Simulation summary

We ran SevenNet-l3i5+D3(BJ) (machine-learned potential) on ZnB2I8 (P-3m1) (remark: without LO-TO splitting) and found that its highest Γ-point phonon frequency is 617 1/cm. When Cd$_2$GeSiO$_6$ (R3) is calculated with SevenNet-0 (machine-learned potential), the volume per atom is 11.3 Å^3/atom. When zinc-blende InSb (F-43m) is calculated with LAK (remark: doubtful), the Hill-averaged shear modulus G$_H$ is 21.03 GPa, the isotropic Young's modulus in the Voigt–Reuss–Hill (VRH) scheme is 53.34 GPa, the C$_{11}$ is 56.66 GPa, the C$_{12}$ is 29.21 GPa, the C$_{44}$ is 27.99 GPa and the Poisson's ratio from the Hill-averaged bulk and shear moduli is 0.268. As measured, it has a shear modulus of 22.1 GPa (isotropic average of measured elastic constants), a Young's modulus of 61.9 GPa (zincblende, isotropic polycrystal average), a C11 of 66.69 GPa (single crystal, 300 K), a C12 of 35.6 GPa (zincblende), a C44 of 30.2 GPa (cubic, single crystal, 298 K) and a Poisson's ratio of 0.298 (isotropic average of measured elastic constants). We ran GGA-PBE on murdochite-type Ni$_6$MnO$_8$ (remark: not the ground state) and found that its density of states N(E) averaged over approximately E$_F$ ± 0.4 eV is 0.479 states/eV per atom, its spin polarization ratio near the Fermi energy is -12.94 % and its max. atomic spin moment m$_s$ is 2.739 μB. When ScPb2SbO6 (Imm2) (-1.6% biaxial strain in the (100) plane) is calculated with DFT-LDA, the volume per atom is 13.0 Å^3/atom. We ran MACE-MPA-0+D3(BJ) (machine-learned potential) on CaZnO$_2$ (P-4m2) (-0.75% biaxial strain in the (001) plane) and found that its lowest zone-center optical phonon frequency (negative if imaginary) is 185.4 1/cm. We ran PBE+U on a 2D form of ordered Cd$_{0.5}$Zn$_{0.5}$I$_2$ and found that its ionization potential (IP) is 6.11 eV. We ran MACE-MPA-0 (machine-learned potential) on Sb$_4$O$_4$SeTe (C2/m) (remark: doubtful: it includes the strain energy of another functional's geometry) and found that its formation energy is -0.91 eV per atom. We ran rSCAN on CoAl (R-3m) (spins ferromagnetic) (remark: doubtful: it includes the strain energy of another functional's geometry) and found that its formation energy is -0.18 eV per atom. In experiments on CoAl (Pm-3m), the formation enthalpy is -26.4 kcal/mol (298 K). When ordered PtSi$_{0.25}$Ge$_{0.75}$ (Pm) (on the lattice of Ni4SiGe3) is calculated with GGA-PBEsol, the mean nearest-neighbour (NN) spacing is 2.362 Å and the average Pt-site bond length (10 nearest neighbors) is 2.530 Å. We ran vdW-DF2 on ZnSnO$_2$ (P4mm) and found that its computed smallest direct gap is 2.120 eV. We ran GGA-PBEsol on Ni$_3$Cu$_3$Sn$_2$ (Amm2) and found that its lattice parameter a is 4.246 Å, its unit-cell parameter b is 5.356 Å, its unit-cell parameter c is 9.186 Å, its mass density is 9.605 g cm⁻³, its mean nearest-neighbour (NN) spacing is 2.542 Å and its shortest Sn nearest-neighbour distance is 2.609 Å. When ordered AlAs$_{0.5}$Sb$_{0.5}$ (R3m) is calculated with SevenNet-l3i5 (machine-learned potential), the lowest zone-center optical phonon frequency (negative if imaginary) is 62.54 1/cm. When HfZrSn2Se8 (C2) (-3% biaxial strain in the (010) plane) is calculated with GGA-PBEsol, the volume per atom is 29.3 Å^3/atom. When δ-WN (P-6m2) is calculated with PET-OMAD-S (machine-learned potential), the Hill-averaged shear modulus G$_H$ is 115.4 GPa, the isotropic Young's modulus in the Voigt–Reuss–Hill (VRH) scheme is 312.7 GPa, the C$_{11}$ is 547.1 GPa, the C$_{12}$ is 214.6 GPa, the C$_{13}$ is 291.6 GPa and the C$_{33}$ is 563.8 GPa. In the lab, WN (phase not stated) shows a Young's modulus of 390 GPa (single crystal). When CaMnBiBr (Pmm2) is calculated with MACE-MPA-0 (machine-learned potential) (remark: not the ground state; doubtful: it relaxed to a cell whose proportions differ from the given one's by over 8%), the Hill-averaged shear modulus G$_H$ is 12.90 GPa, the isotropic Young's modulus in the Voigt–Reuss–Hill (VRH) scheme is 34.06 GPa, the Poisson's ratio from the Hill-averaged bulk and shear moduli is 0.320, the aggregate compressional wave velocity V$_P$ is 3.031 km/s, the isotropic aggregate V$_S$ is 1.561 km/s and the elastic Debye temperature θ$_D$ is 167.3 K. When K$_4$PbO$_4$ (P-1) (at 1.5 GPa) is calculated with HSE06@PBE, the computed smallest direct gap is 3.326 eV. We ran r2SCAN meta-GGA on Ag$_2$MgHgAs$_2$S$_6$ (P1) (-1.5% uniaxial strain along [100]) and found that its maximum distance from S to its first-shell neighbors is 2.883 Å and its average strain perpendicular to the loading direction is 0.502 %. We ran MACE-MPA-0 (machine-learned potential) on ScMo$_2$Cr (P2/m) (+2% biaxial strain in the (100) plane, other dimensions held) and found that its E$_{strained}$ − E$_{unstrained}$ is 13.53 meV atom⁻¹ and its mean biaxial stress (tension positive) is 6.427 GPa. We ran r2SCAN meta-GGA on In$_3$GaAl$_2$Sb$_6$ (P-4m2) (+2% biaxial strain in the (001) plane) and found that its computed smallest direct gap is 0.455 eV. When zinc-blende gallium(III) antimonide (-0.75% uniaxial strain along [110]) is calculated with DFT-LDA, the volume per atom is 27.7 Å^3/atom. We ran GGA-PBE on Ta3VO10 (Pm) (+2% biaxial strain in the (001) plane) and found that its lattice parameter a is 4.006 Å, its unit-cell parameter b is 3.894 Å, its unit-cell parameter c is 12.62 Å, its mass density is 6.359 g cm⁻³, its mean nearest-neighbour (NN) spacing is 1.852 Å and its shortest V nearest-neighbour distance is 1.603 Å. When a 2D form of GaTe (gallium(II) telluride) is calculated with GGA-PBE, the CBM effective mass is 0.28 m_e. We ran RPBE on MoAg (Cmmm) and found that its volume per atom is 16.9 Å^3/atom.